Calculated properties

Calculations on Li$_2$HgSiSe$_4$ (I$\bar{4}$2m) with r2SCAN meta-GGA yield a mean atomic volume of 24.0 Å^3/atom.
Calculations on Hf$_4$C$_3$Sb (P6$_3$/mmc) with r2SCAN meta-GGA yield a mean atomic volume of 14.8 Å^3/atom.
Calculations on Sc2TiO5 (Cmc21) with r2SCAN meta-GGA yield a mean atomic volume of 12.5 Å^3/atom.
Calculations on Ho$_2$Fe$_2$Si$_2$C (C2/m) with r2SCAN+rVV10 yield a mean atomic volume of 15.2 Å^3/atom.
Calculations on Mn$_3$Fe$_2$Si$_3$ (P6$_3$/mcm) with r2SCAN meta-GGA yield a mean atomic volume of 12.2 Å^3/atom.
Calculations on Zn$_3$Al$_2$ (R$\bar{3}$m) with r2SCAN meta-GGA yield a mean atomic volume of 15.1 Å^3/atom.
With r2SCAN+rVV10, we obtain for CuCd2AlTe4 (I-4) a mean atomic volume of 30.5 Å^3/atom.
Calculations on Co$_8$Pt$_3$ (C2/m) with r2SCAN+rVV10 yield a mean atomic volume of 12.1 Å^3/atom.
Calculations on GaGeO3 (P-31m) with r2SCANh yield a mean atomic volume of 12.5 Å^3/atom.
When UTiNb2O10 (Fddd) is measured, the volume is 13.14 Å³/atom (diffraction). With r2SCAN meta-GGA, we obtain for UTiNb$_2$O$_{10}$ (Fddd) a mean atomic volume of 13.6 Å^3/atom.
Calculations on Tm4B3C4 (P-1) with r2SCAN meta-GGA yield a mean atomic volume of 12.9 Å^3/atom.
With r2SCAN+rVV10, we obtain for MgPb2Bi2 (Cmc21) a mean atomic volume of 31.9 Å^3/atom.
With r2SCAN+rVV10, we obtain for double perovskite Sr$_2$LaBiO$_6$ a mean atomic volume of 15.7 Å^3/atom.
Calculations on AgZnInSe$_3$ (Cc) with r2SCAN+rVV10 yield a mean atomic volume of 25.8 Å^3/atom.
With r2SCAN meta-GGA, we obtain for WPd$_{12}$ (Im$\bar{3}$) a mean atomic volume of 15.5 Å^3/atom.
Calculations on BaAu2Sb2 (P21/m) with r2SCAN meta-GGA yield a mean atomic volume of 26.8 Å^3/atom.
With HSE06+D3, we obtain for Sb$_2$SiTe$_4$ (R$\bar{3}$m) a mean atomic volume of 28.1 Å^3/atom.
With vdW-DF3-opt2, we obtain for GaGeSe (R$\bar{3}$m) a mean atomic volume of 24.5 Å^3/atom.
Calculations on Sm2NiCoO6 (P21/c) with r2SCAN+U yield a mean atomic volume of 11.0 Å^3/atom.
With r2SCAN meta-GGA, we obtain for ordered Cd$_{0.25}$Zn$_{0.75}$Se (P$\bar{4}$3m) a mean atomic volume of 24.2 Å^3/atom.
Calculations on Ta$_2$Re (I4/mmm) with r2SCAN meta-GGA yield a mean atomic volume of 16.8 Å^3/atom.
With r2SCAN+rVV10, we obtain for Ag2WSe4 (I-42m) a mean atomic volume of 26.6 Å^3/atom.
Experimentally, Tl2O3 (Ia-3) has a volume of 14.61 Å³/atom (diffraction). With r2SCAN+rVV10, we obtain for Tl$_2$O$_3$ (Ia$\bar{3}$) a mean atomic volume of 14.7 Å^3/atom.
Calculations on Al2SbSe4 (P4/nnc) with HSE06+D3 yield a mean atomic volume of 24.6 Å^3/atom.
Calculations on wolframite-type ScTaO$_4$ (P2/c) with r2SCAN+rVV10 yield a mean atomic volume of 11.6 Å^3/atom.
Calculations on Cu$_3$Ta$_2$O$_8$ (P$\bar{1}$) with r2SCAN+U yield a mean atomic volume of 11.5 Å^3/atom.
As measured, RuB2 (Pmmn) has a volume of 8.97 Å³/atom (diffraction). Calculations on RuB$_2$ (Pmmn) with r2SCAN meta-GGA yield a mean atomic volume of 9.0 Å^3/atom.
With r2SCAN0, we obtain for Ba$_3$GeO$_5$ (I4/mcm) a mean atomic volume of 17.1 Å^3/atom.
With r2SCAN meta-GGA, we obtain for CdSnGeAsP (P1) a mean atomic volume of 26.1 Å^3/atom.
With r2SCAN meta-GGA, we obtain for La6Ni6P17 (I-43m) a mean atomic volume of 18.2 Å^3/atom.
Calculations on MgB (R-3m) with r2SCAN meta-GGA yield a mean atomic volume of 12.6 Å^3/atom.
Calculations on Li$_3$Zn$_2$SbO$_6$ (C2/m) with r2SCAN meta-GGA yield a mean atomic volume of 9.6 Å^3/atom.